DFT results

MgCN2 (space group R-3m, rhombohedral), temperature: 300
functional: r2SCAN
lattice thermal conductivity in its best direction at 300 K by the Boltzmann equation in r2SCAN: 28.25 W/(m K)
mean lattice thermal conductivity with one isotope of each element at 300 K by the Boltzmann equation in r2SCAN: 25.78 W/(m K)
share of the heat-carrying phonons' scattering that is by four-phonon collisions at 300 K by the Boltzmann equation in r2SCAN: 26.2 %
free path beyond which half of the heat is carried at 300 K by the Boltzmann equation in r2SCAN: 21.6 nm
lattice thermal conductivity along a at 300 K by the Boltzmann equation in r2SCAN: 23.19 W/(m K)
lattice thermal conductivity along b at 300 K by the Boltzmann equation in r2SCAN: 23.19 W/(m K)

Tm5S7 (space group C2/m, monoclinic)
functional: r²SCAN+rVV10
contrast of the reflectance between polarisations at 633 nm: 7 points
mean ε2 of the transitions between bands from 800 to 2500 nm: 3.3
mean absorption of a small sphere in water from 700 to 1350 nm: 11.2 μm² per μm³
mean absorption of a small sphere in water from 400 to 700 nm: 3.0 μm² per μm³

AgBiTe2 (space group I-42d, tetragonal)
functional: r²SCAN+rVV10
formation energy: -0.01 eV/atom

delafossite CuFeO2 (space group R-3m)
functional: Boltzmann equation in r²SCAN+U
share of the lattice thermal conductivity that is tunnelling between modes at 300 K by the Boltzmann equation in r2SCAN+U: 0.73 %
mean width of the phonons, as a share of their frequency, at 300 K by the Boltzmann equation in r2SCAN+U: 1.97 %

ScNbGaC (space group P63mc)
functional: linear response in r²SCAN
electron-phonon coupling λ: 0.33

Cu2MgSiS4 (space group Pmn21)
functional: AMSET without the carriers' screening of phonons (r²SCAN's bands fitted to HSE06's, with spin-orbit coupling)
mobility of electrons at 600 K by AMSET: 57 cm²/(V s)
peak power factor with electrons at 600 K by AMSET: 8.9 μW/(cm K²)
Seebeck coefficient with 10¹⁹ electrons per cm³ at 600 K by AMSET: -280 μV/K
peak figure of merit with electrons at 600 K for an assumed lattice: 0.31
mobility of electrons at 600 K by AMSET along the second-best axis: 59 cm²/(V s)
rate at which polar phonons scatter electrons in the pure crystal at 600 K: 70.4 per ps

AlSiO3 (space group P-31m, trigonal)
functional: r2SCAN
lattice thermal conductivity in its best direction at 300 K by the Boltzmann equation in r2SCAN: 93.58 W/(m K)

Zr3GaC (space group Cmcm, orthorhombic)
functional: phonons alone in r²SCAN, at 300 K
mean free path of electrons at 300 K in r2SCAN, with any correction for spin-orbit coupling: 3.7 nm
phonon-limited resistivity at 300 K in r2SCAN, with any correction for spin-orbit coupling: 40.90 μΩ cm

Ba2Tl3Sn (space group Cm, monoclinic)
functional: r2SCAN
net magnetic moment: 0.00 μB/atom

LiMgP (space group P-43m), (221) surface
functional: r2SCAN
surface energy: 0.75 J/m2

ScHfRh2 (space group Fm-3m, cubic), (331) face
functional: r2SCAN
work function: 3.72 eV

Hf2Fe3Si (space group P6_3/mmc, hexagonal)
functional: r²SCAN, with independent particles
film's extinction coefficient k at 248 nm: 2.01
film's refractive index n at 248 nm: 2.00

Hf3MoZn2 (space group P-3m1), (01-12) surface
functional: r2SCAN
work function: 4.38 eV

Ca4Fe9O17 (space group P1, triclinic)
functional: r²SCAN+U
remark: the magnetic order is undecided
largest atomic moment: 3.98 μB
magnetisation: 0.00 T
lead of parallel spins over the best other order: -96 meV per magnetic atom

Zr3N4 (space group Pnma, orthorhombic)
functional: r²SCAN+rVV10
density: 6.34 g/cm³
energy above competing phases: -37 meV/atom
cohesive energy: 7.18 eV/atom
measured: Zr3N4 (cubic (c-Zr3N4), I-43d): density 7.15 g/cm³

La2Rh (space group R-3m)
functional: r2SCAN
density: 6.54 g/cm³
energy above competing phases: 15 meV/atom
cohesive energy: 5.03 eV/atom
states at Fermi level: 0.91 per eV per atom

HfTe (space group P4/nmm, tetragonal)
functional: optB86b-vdW
formation energy: -0.69 eV/atom

KSn2 (space group P6_3/mmc, hexagonal)
functional: r2SCAN
density: 4.92 g/cm³
energy above competing phases: 49 meV/atom
cohesive energy: 2.67 eV/atom
states at Fermi level: 0.39 per eV per atom

calcite-type InBO3
functional: HSE06
calculated band gap: 4.71 eV
measured: band gap 5.4 eV (powder)

YRhSi (space group Pnma, orthorhombic)
functional: r2SCAN
density: 6.77 g/cm³
energy above competing phases: -8 meV/atom
cohesive energy: 5.85 eV/atom
states at Fermi level: 0.42 per eV per atom

wurtz-kesterite Ag2ZnSiS4
functional: ensemble Monte Carlo (on r²SCAN's valleys corrected by HSE06)
fall of the electrons' velocity between the field of its maximum and twice that field: 37 %
maximum drift velocity of electrons: 1.75 10⁷ cm/s
field at which electrons reach 90% of their maximum velocity: 54 kV/cm
electron mobility along the field by Monte Carlo: 380 cm²/(V s)
field at the electrons' peak velocity: 72 kV/cm
mean energy of electrons at 100 kV/cm: 0.569 eV

BiFeO4 (space group I41md)
functional: r²SCAN+U
net magnetic moment: 0.00 μB/atom

Ca2Rh2Al (space group C2/c, monoclinic), spin-orbit: if heavy
functional: r2SCAN
phonon-limited resistivity at 300 K along the best direction in r2SCAN, with any correction for spin-orbit coupling: 18.24 μΩ cm
ratio of the highest to the lowest resistivity by direction in r2SCAN, with any correction for spin-orbit coupling: 1.39
phonon-limited resistivity at 77 K by Ziman's formula in r2SCAN, with any correction for spin-orbit coupling: 3.92 μΩ cm
rise of the phonon-limited resistivity with temperature at 300 K in r2SCAN, with any correction for spin-orbit coupling: 0.358 % per K
Drude lifetime of the electrons at 300 K in r2SCAN, with any correction for spin-orbit coupling: 18.6 fs
plasma energy in r2SCAN, with any correction for spin-orbit coupling: 3.44 eV

Al (space group Fm-3m, cubic)
functional: r2SCAN
bulk modulus: 93 GPa
measured: bulk modulus 72.2 GPa (fcc, 298 K)

Ba2GaGeP (space group P2_1/m, monoclinic)
functional: HSE06
volume: 32.7 Å³/atom

Mn5GeB2 (space group I4/mcm, tetragonal)
functional: r2SCAN
ratio of the second-greatest to the greatest of the three principal plasma energies: 0.90
share of sunlight that a flat surface absorbs: 45 %
transmittance of daylight through a film 10 nm thick: 23 %
plasmonic quality −ε1/ε2 at 633 nm: 0.00
reflectance at 633 nm: 55 %
contrast of the reflectance between polarisations at 633 nm: 4 points

Bi4MgSe7 (space group P-3m1)
functional: r²SCAN+rVV10
formation energy: -0.60 eV/atom

Fe3Co (space group P4/mmm)
functional: r2SCAN
bulk modulus: 198 GPa

La3Pt4 (space group R-3)
functional: r²SCAN+D4
width of the hyperbolic range of photon energy: 0.00 eV
chroma C*: 4
lightness L*: 76
redness a*: 1
yellowness b*: 4
least plasma energy over polarisations: 2.09 eV

LiTaF6 (space group R-3, rhombohedral)
functional: BSE on r²SCAN
linear dichroism of the F K edge: 0.15 Mb
depth of the F K edge's first peak under the conduction band by the Bethe-Salpeter equation: 4.7 eV

Pd2InGa (space group P63/mmc)
functional: r2SCAN
formation energy: -0.60 eV/atom

AgCd2GaSe2S2 (space group Cm, monoclinic)
functional: r²SCAN+rVV10
net magnetic moment: 0.00 μB/atom